Calculated properties

1. Ca₆Sn₂NF in Fm3̄m, No. 225: the study of doping limits (r2SCAN, against HSE06's band edges) upper limit of the Fermi level under n-type doping, measured down from the CBM 0.04 eV, EF − EV at the p-type doping limit -0.94 eV, lower of the n-type and p-type doping limits -0.94 eV
2. Cu₃TiSe₄ in P4̄3m, No. 215: r²SCAN theoretical band gap 0.0 eV
3. ordered AlSb₀.₅P₀.₅ in I4̄2d, No. 122, H interstitial (Hᵢ): the study of a defect (r2SCAN, against HSE06's band edges) ΔEf of the defect at midgap under optimal growth conditions for its formation 1.72 eV
4. Sr2La8SnSi5O26 in P1: r²SCAN V/N 14 A^3/atom
5. Hf₆In₂N(101̄0) in P3̄m1, No. 164: r²SCAN (remark: on (10−10), next to Hf) dissociation barrier of adsorbed H₂ (r2SCAN) 0.16 eV, adsorption energy ΔE_ads of H₂ dissociated into neighboring fragments, calculated with r2SCAN -1.48 eV, r2SCAN transition-state energy for H₂ dissociation -0.17 eV
6. α-GaPO4 in P3121: HSE06 theoretical direct gap Eg^dir 6.83 eV [experimental value: band gap 7.1 eV]
7. NbRhSi in Pnma, No. 62: r²SCAN D_calc 8.47 g cm⁻³, energy relative to competing phases -150 meV atom⁻¹, E_coh 6.45 eV per atom, Fermi-level density of states 0.19 per eV per atom
8. orthorhombic manganese monophosphide: r²SCAN formation enthalpy -0.6 eV per atom [experimental value: formation enthalpy -27 kcal/mol (298 K)]
9. CrVSe3 in R-3: r2SCAN+rVV10 D_calc 5.71 g cm⁻³, energy relative to competing phases 57 meV atom⁻¹, E_coh 4.23 eV per atom, Fermi-level density of states 0.08 per eV per atom
10. MgCoO₃(011) in Cmcm, No. 63: r²SCAN r²SCAN adsorption energy of H -2.20 eV, CH₃ adsorption energy (r2SCAN) -1.06 eV, r²SCAN adsorption energy difference ΔE_H − ΔE_CH₃ -1.15 eV
11. zinc blende gallium mononitride in F4̄3m, No. 216: HSE06 theoretical band gap 3.0 eV [experimental value: band gap 3.27 eV (zinc-blende, approximate value)]
12. CaZn2(PO4)2 in P-1: HSE06 theoretical band gap 5.9 eV
13. Lu₄N₂S₃ in C2/m, No. 12: r²SCAN formation enthalpy -2.2 eV per atom
14. ZnInAlSe4 in I-4: HSE06 theoretical direct gap Eg^dir 2.47 eV
15. NpPd₂Si₂ in I4/mmm, No. 139: r²SCAN largest atom-resolved magnetic moment 3.72 Bohr magnetons, magnetisation μ0M 0.00 T, absolute spin polarisation at the Fermi level 0.00 %, energy advantage of parallel spin alignment over the best alternative arrangement -28 meV per magnetic atom
16. Sr₆Si₂O in P2₁/c, No. 14: G₀W₀@r2SCAN (with r2SCAN's spin-orbit coupling added) minimum vertical band gap from one-shot GW with spin-orbit coupling 0.81 eV, theoretical energy difference between the lowest direct and fundamental quasiparticle gaps (G₀W₀ including spin–orbit coupling) 0.05 eV
17. Fe8Pt in I4/mmm, (301) surface: r²SCAN electron work function 4.8 eV
18. CaMg₂P₂ in P3̄m1, No. 164, H interstitial (Hᵢ): r2SCAN, against HSE06's band edges depth of the donor charge transition level from the CBM 0.89 eV, ionization energy of the deepest defect level, measured from the nearer band edge 0.89 eV, acceptor energy level EA measured from the top of the valence band 1.20 eV, formation energy of H_i⁺ at the VBM 0.64 eV
19. Ca3SiO in Pnma, N on O's site: a hydrogen-like model (on r2SCAN's band mass) (remark: a hydrogen-like estimate) acceptor energy level EA measured from the top of the valence band 0.00 eV, ionization energy of the deepest defect level, measured from the nearer band edge 0.00 eV
20. V₂Sb in Pmmn, No. 59: r²SCAN D_calc 7.03 g cm⁻³, energy relative to competing phases 46 meV atom⁻¹, E_coh 4.19 eV per atom, Fermi-level density of states 0.28 per eV per atom
21. BaLaCuTe₃ in Pnma, No. 62: DD-r2SCANH with spin-orbit coupling excess of the smallest direct bandgap over the fundamental bandgap at the DD-r2SCANH level 0.00 eV
22. ScVMoO₇ in P1̄, No. 2: r2SCAN+U B0 73 GPa
23. ordered CuInSe₀.₅S₁.₅ in C2, No. 5, substitutional Cr on the In site (Cr_In): the study of a defect (r2SCAN, against HSE06's band edges) ΔEf of the defect at midgap under optimal growth conditions for its formation 0.92 eV, defect formation energy E_f (most stable site, EF at mid-gap, growth conditions favoring the defect) 0.92 eV
24. hafnium(IV) oxide in Pca2₁, No. 29: G0W0 with the Bethe-Salpeter equation (from r2SCAN) (remark: estimated for the indirect exciton, with the direct one at 6.08 eV) theoretical G0W0+BSE optical gap 5.81 eV [experimental value: HfO2 (amorphous): band gap 5.7 eV (electron energy loss spectroscopy)]
25. AgInSe2 in R-3m: r2SCAN+rVV10 G 21 GPa, modulus of elasticity in tension 58 GPa
26. NdCr₂B₆ in Immm, No. 71: r²SCAN degree of elongation of the equilibrium particle shape 1.1, particle flatness (Wulff model) 1.126, percentage area of the main crystallographic form in the equilibrium habit 38 %, area-weighted mean surface energy from the Wulff construction 2.31 J m⁻², formation energy of a 5 nm nanoparticle -0.341 eV per atom, sphericity of the Wulff shape 0.94
27. Al₇SbC₃₂N₁₆H₃₂Br₂₄ in C2, No. 5: HSE06 bandgap calculated with spin–orbit coupling (SOC) 2.51 eV
28. Sc3CO2 in C2/m, (10-1) surface: r²SCAN electron work function 1.7 eV
29. MnBO₃ in C2/c, No. 15: r²SCAN area-weighted mean surface energy from the Wulff construction 0.69 J m⁻², percentage area of the main crystallographic form in the equilibrium habit 71 %, particle flatness (Wulff model) 1.43, degree of elongation of the equilibrium particle shape 1.3, sphericity of the Wulff shape 0.789, formation energy of a 5 nm nanoparticle -2.258 eV per atom
30. thorium monosilicide(001) in Pnma, No. 62: r²SCAN surface energy γ 1.1 J m⁻²
31. V₅Ge₃B in P6₃/mcm, No. 193: r²SCAN D_calc 7.01 g cm⁻³, energy relative to competing phases 9 meV atom⁻¹, E_coh 5.08 eV per atom, Fermi-level density of states 0.46 per eV per atom
32. sulfurous anhydride(122) in Aea2, No. 41: r2SCAN+rVV10 (remark: perhaps lowered by a distortion) surface energy γ 0.2 J m⁻²